| formula | space group | case | functional | remark | result | measured |
|---|---|---|---|---|---|---|
| AlNbO4 | C2/c | - | PET-OMat-S (machine-learned potential) | without LO-TO splitting | top optical phonon 777 cm⁻¹ | - |
| MoNb2Zr | P4/mmm | - | LDA (VWN) | - | density of states within about 0.2 eV of the Fermi level 1.212 states/eV per atom; mean Fermi velocity 4.196 10⁵ m/s | - |
| SSbSc2 | R3m | - | DFT (PBEsol) | - | density of states within about 0.2 eV of the Fermi level 0.641 states/eV per atom; mean Fermi velocity 2.951 10⁵ m/s; shear modulus (Hill average) 43.17 GPa; Young's modulus (Hill average) 110.1 GPa; elastic constant C11 125.5 GPa; elastic constant C12 44.12 GPa | - |
| MgZr3 | I4/mmm | -1.5% biaxial strain in the (001) plane | PET-MAD-S 1.6 (machine-learned potential) | without LO-TO splitting | top optical phonon 251 cm⁻¹ | - |
| ordered Ba0.5Ca2.5SiO | Imm2 | - | DFT (PBEsol) | - | bulk modulus 58 GPa | - |
| AlAuV | P63/mmc | - | hybrid DFT (HSE06) | not the ground state | lowest optical phonon at the zone centre (negative if imaginary) 76.58 cm⁻¹ | - |
| BiK2S4Y | P2/m | uniaxial strain ε = +0.75% along [100] | GW (G₀W₀@r²SCAN) | - | theoretical band gap 3.29 eV | - |
| AlInRaTe4 | I222 | uniaxial strain ε = +2.4% along [100] | PET-MAD-S 1.6 (machine-learned potential) | - | volume 39.7 Å³ per atom | - |
| VNb2Rh3 | P4/mmm | on the lattice of TaNb2Rh3 | DFT-LDA | - | density of states within about 0.2 eV of the Fermi level 1.008 states/eV per atom | - |
| La3SnO | Pm-3m | - | hybrid DFT (HSE06) | - | density of states within about 0.2 eV of the Fermi level 0.670 states/eV per atom | - |
| MgTe | R3m | -1% biaxial strain in the (0001) plane | DFT (r2SCAN) | - | energy relative to the unstrained cell 1.431 meV/atom; mean in-plane stress, positive in tension -0.685 GPa | - |
| MnP-type PdSi | - | (001)-plane biaxial strain: -3%, cell clamped out of plane | hybrid DFT (HSE06) | - | lowest optical phonon at the zone centre (negative if imaginary) 107.0 cm⁻¹ | - |
| LaNSn | P4/nmm | - | DFT (PBEsol) | - | energy of formation -0.73 eV per atom | - |
| MgAl2Te4 | I-4 | - | DFT (r2SCAN) | - | energy of formation -0.72 eV per atom | - |
| AuLaPdRh | Pmmm | - | PET-OMAD-S (machine-learned potential) | - | lowest optical phonon at the zone centre (negative if imaginary) 83.93 cm⁻¹ | - |
| CN5Nb6 | P-3m1 | - | DFT (PBEsol) | without LO-TO splitting | top optical phonon 668 cm⁻¹ | - |
| Au2Ga3Y | P6/mmm | - | DFT (r2SCAN) | - | volume 18.7 Å³ per atom | - |
| Ge2O7Y2 | C2/m | biaxially strained by +1% in the (001) plane | CHGNet 0.3.0+D3(BJ) (machine-learned potential) | - | energy relative to the unstrained cell 1.171 meV/atom; mean in-plane stress, positive in tension 1.335 GPa | - |
| Ir4Mg3Nb | P4/mmm | - | BEEF-vdW | - | density of states within about 0.2 eV of the Fermi level 0.235 states/eV per atom | - |
| anatase-type ZrO2 | I41/amd | - | HSE06+BSE | - | binding energy of the lowest direct exciton 0.510 eV; energy of the lowest bright exciton 5.300 eV; refractive index at 589 nm with excitons 2.148 | ZrO2 (cubic, Fm-3m): refractive index 2.18 (at 589 nm, cubic zirconia) |
| CaS2Se3Sn4 | Cm | - | DFT (r2SCAN) | doubtful | hole mass (harmonic mean over directions) 0.270 m_e | - |
| ordered Mg0.4Cd0.6S0.4Se0.6 | R3m | - | hybrid DFT (HSE06) | - | theoretical band gap 2.04 eV | - |
| wolframite-type GaNbO4 | - | - | HSE06+BSE | - | binding energy of the lowest direct exciton 0.478 eV; refractive index at 589 nm with excitons 2.367 | - |
| Al4As6In3Sb | Cm | - | HSEsol | - | theoretical band gap 1.18 eV | - |
| O5Y2Zr | Cmcm | - | DFT (r2SCAN) | - | density 5.156 g/cm³; mean distance to the nearest neighbour 2.169 Å; lattice constant a 15.46 Å; lattice constant b 5.313 Å; lattice constant c 5.473 Å; mean distance from the Y site to its 6 nearest neighbours 2.254 Å | - |
| InN4PZn2 | Pmn21 | - | DFT (PBEsol) | - | energy of formation -0.39 eV per atom | - |
| Al2C | P-3m1 | on the lattice of Al2B | DFT (r2SCAN) | - | density of states within about 0.2 eV of the Fermi level 0.369 states/eV per atom | - |
| Rb2I2BrCl | Cm | +1.12% shear strain between [001] and [010] | DFT (r2SCAN) | - | lowest optical phonon at the zone centre (negative if imaginary) 23.63 cm⁻¹; mean electronic relative permittivity 3.150; long-wavelength refractive index (mean over directions) 1.775 | - |
| AgCl5Na4 | R-3m | - | optPBE-vdW | without LO-TO splitting | top optical phonon 247 cm⁻¹ | - |
| CuMoTi2 | P4/mmm | - | TM | - | density of states within about 0.2 eV of the Fermi level 1.001 states/eV per atom; mean Fermi velocity 3.134 10⁵ m/s | - |
| Mn2Zr | I4/mmm | with the lattice vectors of VMn2 | WC | - | density of states within about 0.2 eV of the Fermi level 1.119 states/eV per atom; mean Fermi velocity 2.907 10⁵ m/s | - |
| La2O2Sb | I4/mmm | - | DFT (r2SCAN) | - | lattice constant a 4.053 Å; lattice constant c 14.06 Å; density 6.206 g/cm³; mean distance to the nearest neighbour 2.629 Å | a = 4.067, c = 13.705 Å (anti-ThCr2Si2 type tetragonal, powder) |